Ni3O4 in Fd-3m | DFT-LDA | cell volume per atom: 8.9 Å3/atom
molybdenum tungsten nitride MoW₂N₃ in P6̄2c, #190 | DFT (PBEsol) | cell volume per atom: 10.0 Å3/atom
ordered GaP₀.₄As₀.₆ in I4̄m2, #119, uniaxially strained by +1% along [100] | DFT (PBE) | cell volume per atom: 22.7 Å3/atom
vacancy-ordered double perovskite rubidium chloroplatinate in Fm3̄m, #225 | DFT-LDA | cell volume per atom: 24.2 Å3/atom; vs expt.: volume = 26.81 Å³/atom (diffraction)
ordered Nb₀.₄Ta₀.₆C in C2/m, #12 | PET-MAD-S 1.6 (machine-learned potential) | cell volume per atom: 11.2 Å3/atom
AuCu3-type YIn₃ | DFT-LDA | cell volume per atom: 23.0 Å3/atom; vs expt.: volume = 24.33 Å³/atom (diffraction)
CuAl2-type Zr₂Rh, biaxially strained by -0.75% in the (001) plane | DFT (PBEsol) | cell volume per atom: 19.1 Å3/atom
ruthenium palladium nickel germanide RuPd₂NiGe₂ in P4̄m2, #115 | LAK | cell volume per atom: 15.3 Å3/atom
RuCoNiAl₆ intermetallic in P3̄m1, #164 | PET-OMat-S (machine-learned potential) | cell volume per atom: 15.7 Å3/atom
trichromium silicide in Fm3̄m, #225 | DFT (PBEsol) | cell volume per atom: 11.2 Å3/atom; vs expt.: Cr3Si (Pm-3n): volume = 11.81 Å³/atom (diffraction)
ordered Hf₀.₅Zr₀.₅C in P4/mmm, #123, uniaxially strained by -1.5% along [100] | DFT-LDA | cell volume per atom: 12.2 Å3/atom
ruthenium niobium oxide RuNbO₄ in Cmmm, #65, uniaxially strained by -2.4% along [010] | MACE-MPA-0 (machine-learned potential) | cell volume per atom: 11.5 Å3/atom